hcp lithium metal (P6_3/mmc) (-3% uniaxial strain parallel to [0001]) was studied in GGA-PBE, where its volume equals 19.8 Å^3/atom. When unstrained Li (P63/mmc) is measured, the volume is 21.34 Å³/atom (78 K, diffraction). Within PW91, Ti2GaC MAX phase is found to have a volume of 13.8 Å^3/atom. aluminum nitride (under biaxial strain of -2% in the (0001) plane) was studied in PET-OMat-S (machine-learned potential), where its volume equals 10.3 Å^3/atom. Measurements on unstrained AlN (P63mc) find a volume of 10.43 Å³/atom (diffraction). Al2Cu (Immm) was studied in GGA-PBEsol, where its volume equals 14.2 Å^3/atom. Measurements on Al2Cu (I4/mcm) find a volume of 14.96 Å³/atom (diffraction).